Computed values

strontium lead sulfide (SrPbS2) [R-3m], (10-11) surface plane; r2SCAN; specific surface energy: 0.46 J/m^2
Ba1 Ca3 Ni4 O32 S8 [C2], (10-1) surface plane; r²SCAN+U; specific surface energy: 0.68 J/m^2
yttrium uranium nitride (Y5UN6) [C2/m]; PBEsol; shear modulus G: 121 GPa; Young's modulus: 296 GPa
YZr4N5 [Immm], (105) surface; r2SCAN; work function: 1.87 eV
intermetallic Li2NiIn8 [P4/mmm], pH: 7; a Pourbaix diagram (r²SCAN, with tabulated energies of ions and oxides); ΔG_pbx (pH 7, 0 V): 0.86 eV atom⁻¹; fraction of atoms, not counting oxygen and hydrogen, that pass into solution or the gas phase at pH 7 and a potential of 0 V: 18 %; PBR based on oxygen-containing solid products (pH 7, 0 V): 2.1
rock-salt HfN [Fm-3m], neutral N vacancy (V_N), N-rich chemical potentials; r2SCAN; formation energy E_f: 3.36 eV
magnesium cadmium zinc selenide (MgCdZn2Se4) [I-4], neutral Se vacancy (V_Se); HSE06; vacancy-induced change in total magnetic moment: 0.00 Bohr magnetons
sodium neodymium selenide (NaNd5Se8) [I-4]; GW (G0W0@r²SCAN) (remark: 4f levels left out); calculated band-gap energy: 2.81 eV
Cu2 Se1 Te2 [P-1], (011) surface plane; r2SCAN; specific surface energy: 0.20 J/m^2
padmaite (BiPdSe); r²SCAN+rVV10; formation enthalpy: -0.42 eV atom⁻¹
hafnium niobium oxide (Hf3NbO) [Pm-3m]; r2SCAN; surface energy of the most stable facet and termination: 1.61 J/m^2; work function Φ for the most stable facet and termination: 3.19 eV
beta-SnSe [Cmcm]; HSE06; calculated band-gap energy: 0.52 eV; vs observed: SnSe (Pnma): band gap = 0.88 eV (polycrystal, 95% dense, UV-Vis-NIR reflectance)
intermetallic CeMg2Rh3 [P-3m1], (11-20) surface plane; RPA, on RPBE's structures; RPA adsorption energy of CO: -2.01 eV
Y3Ir2In3 [P-62m]; r2SCAN; bulk modulus K: 92 GPa
thorium titanium oxide (ThTiO4) [I41/amd]; r²SCAN+rVV10; shear modulus G: 52 GPa; Young's modulus: 140 GPa
scandium germanide (ScGe2) [Cmcm], (150) surface plane; PBEsol; specific surface energy: 1.25 J/m^2